Simulation summary

HSE06 predicts that Zr$_{4}$CdN$_{3}$ (space group P6$_{3}$/mmc, #194) has a calculated band gap of 0.00 eV. Experiment gives YbO (Fm-3m) a band gap of 0.25 eV (film, optical absorption). r2SCAN0 gives rock-salt ytterbium monoxide (spin polarization neglected) a calculated band gap of 1.69 eV. G0W0 with spin-orbit coupling gives Be$_{3}$SrO$_{4}$ (space group P$\bar{6}$2c, #190) a calculated band gap of 6.78 eV. r2SCANh predicts that Zr$_{2}$SiN (space group P6$_{3}$/mmc, #194) has a calculated band gap of 0.00 eV. r²SCAN predicts that SnHgCu$_{2}$Te$_{2}$S$_{2}$ (space group C2, #5) has a calculated band gap of 0.00 eV. HSE06 predicts that Ca$_{2}$Sr$_{2}$BaF$_{10}$ (space group I4/mmm, #139) has a calculated band gap of 8.63 eV. DD-RSH-CAM with spin-orbit coupling predicts that SnKO$_{2}$ (space group P$\bar{1}$, #2) has a calculated band gap of 4.83 eV. r2SCAN+rVV10 gives VCu$_{2}$CsSe$_{4}$ (space group Ama2, #40) a calculated band gap of 1.07 eV.